Calculated properties

With HSE06, we obtain for CdS₄Zn₃ (P4̄m2) (same cell size and shape as CdZn₃Se₄) a computed band gap Eg of 2.27 eV. When Cd0.25Zn0.75S (alloy, P63mc) is measured, the band gap is 3.2 eV (film, optical absorption).
With evGW0@r2SCAN, we obtain for AlGa₂N₄Sc (Amm2) a computed band gap Eg of 3.85 eV.
With MS2, we obtain for Al₃Rh (P4/nmm) a computed band gap Eg of 0.00 eV.
Calculations on Br₂I₂ORbTa (C2) with DD-RSH-CAM yield a computed band gap Eg of 2.64 eV.